Calculated properties

Mg2 N3 P1 (space group Cc, #9) was studied in HSE, where its theoretical E_gap equals 4.7 eV. Measurements on Mg2 N3 P1 (Cmc21) find a band gap of 5.3 eV (powder, N K-edge X-ray emission and absorption spectroscopy).
Within HSEsol, Cd3 Hg1 Te12 Zn8 (space group P1, #1) is found to have an average volume per atom of 30 Å³ per atom.
Ag on Mg's site in Mg2TeSe (space group R3m) was studied in the study of a defect (r2SCAN+rVV10, along one configuration coordinate), where its defect luminescence FWHM at 300 K equals 0.29 eV and its Huang-Rhys factor of the defect equals 9.5.
Within r²SCAN, B2 Ni3 Sc1 (space group Imma, #74) is found to have a magnetic moment of 0.0 μB/atom.
O8 Pb3 Sn1 (space group P3₂21, #154) was studied in r²SCAN, where its average volume per atom equals 16 Å³ per atom.
F5 Nb2 O1 (110) (space group I4/mmm, #139) was studied in r²SCAN, where its WF equals 4.2 eV.
2H-TaSe₂ was studied in optB88-vdW, where its magnetic moment equals 0.0 μB/atom.
Within HSE, As2 Ba5 O2 (space group Ima2, #46) is found to have a theoretical Eg^dir of 1.83 eV and a theoretical fundamental gap including spin–orbit effects of 1.69 eV.